Computed values

[DFT (PBE)] Bi2 Cr1 S2 Te2, atomically thin sheet: unit-cell parameter a = 4.125 Å, avg. NN distance r_NN = 2.804 Å, vertical distance between the top and bottom atoms = 10.15 Å, min. Bi–1NN distance = 2.739 Å, longest Bi–neighbour distance in the first coordination sphere = 3.075 Å
[DFT-LDA] As5 Bi1 Se2 Te7, atomically thin sheet: valence band maximum below the vacuum level = 5.3 eV
[PBE+rVV10L] VWO5 (Amm2), on the lattice of IrWO5: density of states N(E) averaged over approximately E_F ± 0.2 eV = 0.394 states/eV per atom, spin polarization near E_F = 86.09 %, maximum site-projected spin moment = 0.857 Bohr magnetons
[SevenNet-0 (machine-learned potential)] SnGeSi2O8 (Immm): formation energy = -2.1 eV atom⁻¹
[DFT (PBE)] sodium strontium bismuth oxide NaSr3BiO6 (R-3c): unit-cell parameter a = 10.08 Å, lattice parameter c = 11.89 Å, density = 5.624 g cm⁻³, avg. NN distance r_NN = 2.273 Å, min. Na–1NN distance = 2.483 Å, longest Na–neighbour distance in the first coordination sphere = 2.483 Å
[DFT (PBE)] PbSi5Ge6 (Cm): volume = 23 Å^3/atom
[DFT (PBE)] silver telluride AgTe3 (Im-3m), uniaxially strained by +0.75% along [111]: volume = 29 Å^3/atom; vs experimental value: unstrained AgTe3 (R3m): volume = 28.44 Å³/atom (diffraction)
[SCAN] Li6SbBi (R-3m), +0.5% biaxial strain in the (0001) plane: hole effective mass (harmonic mean over directions) = 0.224 m_e, average of the two in-plane principal stresses (tension taken as positive) = 0.533 GPa
[DFT (PBEsol)] cadmium cobalt oxide CdCoO2 (P-4m2), uniaxially strained by -1% along [110]: volume = 13 Å^3/atom
[MS2] tantalum(V) oxide (C2/m), C2/m before relaxation: calculated lowest direct band-gap energy E_dir = 2.342 eV; vs experimental value: Ta2O5 (Amm2): band gap = 4.0 eV (powder, diffuse reflectance)
[r2SCAN meta-GGA] magnesium zinc oxide Mg2ZnO3 (P-3m1), -1.2% (0001) biaxial strain: volume = 9 Å^3/atom
[rev-vdW-DF2] InPbS (R-3m): volume = 29 Å^3/atom
[WC] octalithium silicate (P63cm): calculated bandgap energy = 4.6 eV
[DFT (PBEsol)] As1 Ga2 P1 (Cm): calculated bandgap energy = 0.7 eV; vs experimental value: As1 Ga2 P1 (alloy, F-43m): band gap = 2.0 eV (300 K)
[DFT (PBEsol)] HfNbCr2Mo4 intermetallic (P4/mmm): formation energy = 0.1 eV atom⁻¹
[DFT (PBE)] Co2Cu intermetallic (I4/mmm): unit-cell parameter a = 2.545 Å, lattice parameter c = 10.45 Å, density = 8.897 g cm⁻³, avg. NN distance r_NN = 2.448 Å
[DFT (PBEsol)] Al4NPAs2 (R3m), at 6 GPa: volume = 18 Å^3/atom
[DFT (PBEsol)] barium strontium zirconium oxide BaSrZr2O6 (Fm-3m): density = 5.793 g cm⁻³, avg. NN distance r_NN = 2.254 Å, unit-cell parameter a = 8.326 Å, Zr-site bond length averaged over the 6 nearest neighbours = 2.082 Å
[WC] A-type lanthanum(III) oxide: calculated bandgap energy = 3.8 eV; vs experimental value: band gap = 6.0 eV (approximate)
[DFT (PBEsol)] Pb2STe (Pmm2), -1.5% biaxial strain in the (100) plane (remark: doubtful: the gap is so narrow that the bands may be inverted): hole effective mass (harmonic mean over directions) = 0.082 m_e
[DFT (PBE)] C1 N5 Ti6 (P-3m1): volume = 10 Å^3/atom
[TASK] Al1 Ga1 In1 O6 Sc1 (Cm), uniaxially strained by +1.6% along [010]: conduction-band effective mass = 0.41 m_e
[PET-OMat-S (machine-learned potential)] manganese mercury germanide Mn2HgGe (Pmmm): lowest optical-branch frequency at the BZ center (negative for an imaginary mode) = 68.14 cm⁻¹
[MACE-MPA-0 (machine-learned potential)] BaCaTi2O6 (P4mm): formation energy = -3.2 eV atom⁻¹
[r2SCAN meta-GGA] molybdenum ruthenium nitride MoRuN (I-4m2), 8 GPa: unit-cell parameter a = 4.117 Å, lattice parameter c = 8.078 Å, density = 10.24 g cm⁻³, avg. NN distance r_NN = 2.052 Å, min. Ru–1NN distance = 2.063 Å, longest Ru–neighbour distance in the first coordination sphere = 2.157 Å
[DFT (PBEsol)] potassium lanthanum tin oxide KLaSn2O6 (P4/mmm), uniaxially strained by -2% along [001]: average transverse strain = 0.503 %
[revTPSS] BaAl2HfO6 (P4/mmm), at 5 GPa: volume = 10 Å^3/atom
[Stillinger-Weber (force field)] mercury cadmium telluride HgCd5Te6 (Cm): volume = 34 Å^3/atom
[DFT (PBEsol)] hexagonal zirconium monophosphide: formation energy = -1.5 eV atom⁻¹
[DFT-LDA] titanium orthosilicate (Cmmm): volume = 9 Å^3/atom
[DFT (PBEsol)] rubidium titanium platinum bromide Rb4TiPtBr12 (P-3m1), +0.8% (0001) biaxial strain: conduction-band effective mass = 0.80 m_e
[DFT (PBE)] thallium arsenic selenide (R3m), -2% (10-10) biaxial strain: hole effective mass (harmonic mean over directions) = 0.609 m_e, strain energy = 1.166 meV per atom, average of the two in-plane principal stresses (tension taken as positive) = -0.355 GPa